Calculated properties

Calculations on TiPt7 (I4/mmm, tetragonal) (+1% biaxial strain in the (001) plane, other dimensions held) with vdW-DF2 yield a computed band gap of 0.00 eV.
Calculations on H4MnSb3NS6 (R3, rhombohedral) (on the lattice of H4MnAs3NS6) with HISS yield a largest spin moment on one atom of 4.587 μB.
Calculations on Si3CS8 (C2, monoclinic) with WC yield a hole mass (harmonic mean over directions) of 1.288 m_e.
Calculations on kesterite copper zinc tin selenide with PET-MAD-S 1.6 (machine-learned potential) yield a formation energy of -0.48 eV per atom. In the lab, it shows a formation enthalpy of -391.91 kJ/mol (298 K, calorimetry from elements).
Calculations on C6H8I4Hg2N2 (P-1) (at 2 GPa) with HSE12 yield a computed smallest direct gap of 3.114 eV.
Calculations on Nb7Co6 (R-3m) (+2% uniaxial strain along [1-100]) with PET-OMAD-S (machine-learned potential) yield a volume of 14.0 Å³ per atom.
With rev-vdW-DF2, we obtain for Pt4S3Se3Te2 (Cm, monoclinic) a formation energy of -0.38 eV per atom.
With rVV10, we obtain for C18H10F3NO6S4 (P-1, triclinic) (at 3 GPa) a volume of 10.0 Å³ per atom. In the lab, C18H10F3NO6S4 (P-1) at ambient pressure shows a volume of 11.74 Å³/atom (300 K, diffraction).
Calculations on La2BiAs (P4/mmm) with HSE06 yield a density of states within about 0.2 eV of the Fermi level of 0.054 states/eV per atom.
With HSE06+D3, we obtain for HfTi2SnS8 (P3m1, trigonal) a computed band gap of 1.20 eV.
Calculations on Mg2ScN (R-3m, rhombohedral) with PBEsol yield a computed band gap of 0.00 eV.
Calculations on Pb3Cd2S5 (I4/mmm) (-0.75% biaxial strain in the (100) plane) with r2SCAN yield a volume of 24.1 Å³ per atom.